DFT results

When cubic rocksalt (B1) GaN with calcium and hafnium substituting 8.33% and 8.33% of the cations, respectively (no applied stress, one SQS realization with cell contents Ga40Ca4Hf4N48) is calculated with LDA (remark: not checked against measurements), the a-axis lattice constant is 4.281 Å.

When wurtzite ZnO with Mg on 66.7% of the cation sites (stress-free, one quasi-random Mg32Zn16O48 cell) is calculated with LDA (remark: not checked against measurements), the a-axis lattice constant is 3.229 Å and the c is 5.060 Å.

In the lab, ZrAl (Cmcm) shows a = 3.353, b = 10.866, c = 4.266 Å (on the paper's own axes). When CrB-type ZrAl is calculated with RPBE, the cell parameter a is 3.3876 Å, the b is 11.001 Å and the lattice constant c is 4.3187 Å.

We ran PBEsol on Li2PdIn in F-43m and found that its cell parameter a is 6.3111 Å.

When Sc-doped, O-deficient anatase TiO2 (2 Sc_Ti + 1 V_O in 8 f.u.) (lowest-energy config. found, stress σ = 0, s.g. P1, ideal anatase axes a ≤ b) is calculated with LDA (remark: not checked against measurements; the anatase cell is probably only metastable; the anatase cell is partly reconstructed), the a-axis lattice constant is 3.460 Å, the b is 3.621 Å, the lattice constant c is 10.562 Å, the volume per formula unit is 31.91 Å³ and the maximum angular distortion of the unit cell from 90° is 14.8 °.

We ran r²SCAN on ZB AlN:Hf,C (8.33% of cations replaced by Hf, 8.33% of anions by C) (no applied stress, one SQS realization with cell contents Al44Hf4C4N44) (remark: not checked against measurements) and found that its a-axis lattice constant is 4.434 Å.

Measurements on IrSb (P63/mmc) find a = 3.987, c = 5.521 Å (NiAs type). When NiAs-type IrSb is calculated with r²SCAN (remark: the lattice has imaginary phonons at 295 K in one or more functionals), the cell parameter a is 4.029 Å and the lattice constant c is 5.561 Å.

We ran HSE06 on wurtzite-type GaN with zinc substituted on 4.17% and tantalum on 2.08% of the cation sites (no applied stress, one SQS realization with cell contents Ga45Zn2TaN48) (remark: not checked against measurements) and found that its a-axis lattice constant is 3.195 Å and its c is 5.187 Å.

When B19 MoRh (c > a > b) is calculated with r²SCAN (remark: the lattice has imaginary phonons at 295 K in one or more functionals), the cell parameter a is 4.405 Å, the b is 2.735 Å and the lattice constant c is 4.809 Å.

We ran r2SCAN+rVV10 on ZrO2:Ba (Pca2₁, 3.12% cation-site substitution, 1.56% of O sites vacant for charge balance) ((111) film, +3% epitaxial strain, one Zr31BaO63 SQS supercell) (remark: not checked against measurements) and found that its a-axis lattice constant is 5.361 Å, its lattice parameter b is 5.128 Å and its c is 5.157 Å.

We ran LDA on zincblende AlN with 6.25% Hf and 2.08% charge-compensating vacancies on the cation sublattice (no applied stress, one SQS realization with cell contents Al44Hf3N48) (remark: not checked against measurements) and found that its a-axis lattice constant is 4.380 Å.

We ran r2SCAN+rVV10 on wurtzite GaN with Zn on 4.17% of the cation sites and Ge on 4.17% of the cation sites (stress-free, one quasi-random Ga44Zn2Ge2N48 cell) (remark: not checked against measurements) and found that its a-axis lattice constant is 3.177 Å and its c is 5.177 Å.

When ZrO2:Sr (Pca2₁, 3.12% cation-site substitution, 1.56% of O sites vacant for charge balance) ((001) film, -1% epitaxial strain, one Zr31SrO63 SQS supercell) is calculated with PBEsol (remark: not checked against measurements), the a-axis lattice constant is 5.214 Å, the lattice parameter b is 5.005 Å and the c is 5.129 Å.

We ran r2SCAN+rVV10 on layered hexagonal (held flat) AlN with Zn on 16.7% of the cation sites and Ta on 8.33% of the cation sites (stress-free, one quasi-random Al36Zn8Ta4N48 cell) (remark: not checked against measurements) and found that its a-axis lattice constant is 3.343 Å and its c is 4.247 Å.

We ran PBEsol on Hf0.5Zr0.5O2:Gd (Pca2₁, 6.25% cation-site substitution, 1.56% of O sites vacant for charge balance) ((001) film, -3% epitaxial strain, one Hf15Zr15Gd2O63 SQS supercell) (remark: not checked against measurements) and found that its a-axis lattice constant is 5.101 Å, its lattice parameter b is 4.901 Å and its c is 5.198 Å.

In the lab, Lu3Ni7B2 (P63/mmc) shows a = 5.015, c = 14.18 Å (298 K). When Lu3Ni7B2 in P63/mmc is calculated with r²SCAN, the cell parameter a is 4.973 Å and the lattice constant c is 14.083 Å.

When wurtzite-type Al0.75Sc0.25N with magnesium substituted on 8.33% and silicon on 8.33% of the cation sites (no applied stress, one SQS realization with cell contents Al28Sc12Si4Mg4N48) is calculated with PBEsol (remark: not checked against measurements), the a-axis lattice constant is 3.236 Å and the c is 4.979 Å.

We ran HSE06 on wurtzite-type AlN with calcium substituted on 8.33% and germanium on 8.33% of the cation sites (no applied stress, one SQS realization with cell contents Al40Ca4Ge4N48) (remark: not checked against measurements) and found that its a-axis lattice constant is 3.158 Å and its c is 5.057 Å.

When aluminum- and gadolinium-doped Pca2_1 ZrO2 with the two dopants on 3.12% and 3.12% of the cation sites respectively and 1.56% of the O sites vacant for charge compensation (no applied stress, one SQS realization with cell contents Zr30AlGdO63) is calculated with r2SCAN+rVV10 (remark: not checked against measurements), the a-axis lattice constant is 5.278 Å, the lattice parameter b is 5.072 Å and the c is 5.103 Å.

We ran r2SCAN+rVV10 on polar orthorhombic (Pca21) HfO2 with Ti on 6.25% of the cation sites (no applied stress, one SQS realization with cell contents Hf30Ti2O64) (remark: not checked against measurements) and found that its a-axis lattice constant is 5.222 Å, its lattice parameter b is 4.999 Å and its c is 5.030 Å.

We ran PBEsol on zinc blende GaN co-doped with 2.08% Li and 4.17% Zr on the cation sites (no applied stress, one SQS realization with cell contents Ga45Zr2LiN48) (remark: not checked against measurements) and found that its a-axis lattice constant is 4.520 Å.

We ran r2SCAN+rVV10 on anatase TiO2 co-doped with 1 Al on Ti and 1 Cl on O sites per 16 formula units (lowest-energy config. found, stress σ = 0, s.g. P1, ideal anatase axes a ≤ b) (remark: not checked against measurements) and found that its a-axis lattice constant is 3.757 Å, its b is 3.826 Å, its lattice constant c is 9.517 Å, its volume per formula unit is 34.20 Å³ and its maximum angular distortion of the unit cell from 90° is 0.2 °.

In the lab, Ti2Rh6B (Fm-3m) shows a = 7.819 Å (single crystal, single-crystal structure refinement). We ran r²SCAN on Ti2Rh6B in Fm-3m and found that its cell parameter a is 7.836 Å.

When PbZrO3 (perovskite) (fully optimized at 0 GPa, space group R3c, pseudocubic axes chosen so that a ≤ b ≤ c) is calculated with LDA (remark: this method missed its lab check), the a-axis lattice constant is 4.107 Å, the b is 4.108 Å, the lattice constant c is 4.108 Å and the volume per formula unit is 69.30 Å³.